First-principles data

## GaInAg₂Te₂Se₂ in C2, (001) face
r2SCAN+rVV10 results
γ_surf: 0.7 J/m^2

## GaCo₂Pr₂C in Immm
r2SCAN meta-GGA results
V/N: 19 Å³/atom

## Cu₃Zr₄ in I4/mmm, (107) face
r2SCAN meta-GGA results
γ_surf: 1.7 J/m^2

## GaBe₂CuS₄ in I4̄2m
HSE06 hybrid DFT results
theoretical minimum vertical gap between the valence and conduction bands: 3.57 eV

## Sr2Sb2O7 in Imma
HSE06 hybrid DFT results
theoretical band gap: 3.3 eV
expt.: band gap = 4.0 eV (weberite)

## Pt₂Sm₅Te₂ in Cmce
r2SCAN meta-GGA results
shear modulus μ: 24 GPa
tensile modulus: 65 GPa

## Ga₃Fe₂ in P3̄m1, (0001) face
r2SCAN meta-GGA results
γ_surf: 1.5 J/m^2

## Nb₃InO₉ in Pmc2₁
r2SCAN meta-GGA results
D_calc: 5.36 g/cm3
signed distance to the hull of all other phases (positive above): 69 meV per atom
cohesive energy: 6.28 eV per atom

## WZnBa₂O₆ in Fm3̄m
HSE06 hybrid DFT results
formation energy per atom: -2.5 eV per atom

## Ag5InSn in P21/m
r2SCAN meta-GGA results
magnetic moment per atom: 0.0 μ_B/atom

## TaS₂ in P6̄m2
r2SCAN+rVV10 results
lowest principal plasma energy: 0.47 eV
Ep,mid/Ep,max of the three principal plasma energies: 1
solar absorptivity of a planar surface: 71 %
visible light transmittance of a film 10 nm thick: 61 %
plasmonic figure of merit −ε′/ε″ at 633 nm: 0.00
optical reflectance for 633 nm light: 25 %

## AlBa₅I₄ in I4/m, (110) face
r2SCAN meta-GGA results
E_vac − EF: 1.9 eV

## GaCuGeS₄ in I4̄
r2SCAN meta-GGA results
remark: without LO-TO splitting
ω_max(Γ): 394 cm^-1

## BiMoO4 in Cmcm
r2SCAN meta-GGA results
shear modulus μ: 66 GPa
tensile modulus: 171 GPa

## ZnTi₃N in Cmcm
r2SCAN meta-GGA results
electrical resistivity of a square nanowire 8 nm wide at 300 K (r2SCAN, with any SOC correction): 28.9 μΩ·cm
τ_Drude (300 K, r2SCAN, SOC-corrected where applicable): 10.5 fs
phonon contribution to the resistivity at 77 K from Ziman's formula with the r2SCAN functional and any spin-orbit coupling (SOC) correction: 4.48 μΩ·cm
Drude plasma frequency from r2SCAN, SOC-corrected where applicable: 3.25 eV
temperature coefficient of the phonon-limited resistivity at 300 K (r2SCAN, with any spin-orbit correction): 0.401 % per K
ρ_max/ρ_min over crystal directions: 6.02

## YCrO4 in I41/a
r2SCAN+U results
remark: without LO-TO splitting
ω_max(Γ): 832 cm^-1
expt.: YCrO4 (I41/amd): highest zone-centre phonon = 863.1 cm⁻¹ (powder, Raman)

## ordered Mg₀.₁₂₅Zn₀.₈₇₅O in P3m1, gap: HSE06, wavelength: 532, thickness: 500
r2SCAN with independent particles and HSE06's gap, where absorption reaches 1 per μm results
absorption onset (α = 1 μm⁻¹): 2.81 eV

## Ti2B3 in Cmcm
r2SCAN meta-GGA results
vF (rms): 4.59 10⁵ m/s
a-axis plasma energy ħω_p: 3.57 eV
ωp,b: 3.65 eV
c-axis plasma energy ħω_p: 4.62 eV

## BiErO₃ in R3c
r2SCAN meta-GGA results
κL along the highest-κ direction at 300 K (r2SCAN, BTE): 3.49 W m-1 K-1

## Sr3Ga2O6 in R-3
HSEsol results
V/N: 16 Å³/atom

## Mn₃LiI₈ in R3̄m
r2SCAN+rVV10 results
D_calc: 5.03 g/cm3
signed distance to the hull of all other phases (positive above): 14 meV per atom
cohesive energy: 2.77 eV per atom
Fermi-level density of states: 0.66 per eV per atom

## Ca4In3Ge4 in C2/m, (001) surface
r2SCAN+rVV10 results
E_vac − EF: 2.9 eV

## ZnGeAsP in I212121, (121) surface
r2SCAN meta-GGA results
γ_surf: 0.9 J/m^2

## Hf₂CsTe₆ in Immm
r2SCAN+rVV10 results
formation energy per atom: -0.9 eV per atom

## Ag₃AsSe₄ in Pmn2₁
an optimally tuned hybrid (PBE-based, with a spin-orbit correction) results
theoretical direct–fundamental bandgap difference (optimally tuned hybrid functional): 0.00 eV

## Bi₃O₂S₃ in I4/mmm, gap: G0W0, wavelength: 248, period: 100, width: 30, height: 150
r2SCAN+rVV10 with the gap of G0W0@r2SCAN, with independent particles results
film n at 248 nm: 2.99
k (film, λ = 248 nm): 1.96

## LiNbO3-type TiMnO₃
r2SCAN+U results
D_calc: 4.65 g/cm3
signed distance to the hull of all other phases (positive above): 37 meV per atom
expt.: density = 4.68 g/cm³ (LiNbO3 structure (TiMnO3-II))

## 2H-SnS2 in P-3m1
vdW-DF3-opt2 results
formation energy per atom: -0.4 eV per atom
expt.: formation enthalpy = -40 kcal/mol (berndtite)

## CuNa₂As in Cmcm
r2SCAN+rVV10 results
formation energy per atom: -0.4 eV per atom

## GeSi₂O₆ in C2/c
r2SCAN meta-GGA results
bulk modulus: 25 GPa

## Zr6Co23 in Fm-3m
r2SCAN meta-GGA results
formation energy per atom: -0.2 eV per atom

## Nb₃TaLi₄O₁₂ in R3
HSE06 hybrid DFT results
remark: without LO-TO splitting
ω_max(Γ): 920 cm^-1